B2 RuAl (space group Pm$\bar{3}$m, No. 221) / DFT-LDA / a 2.954 Å; vs observed: a = 2.992 Å (diffraction)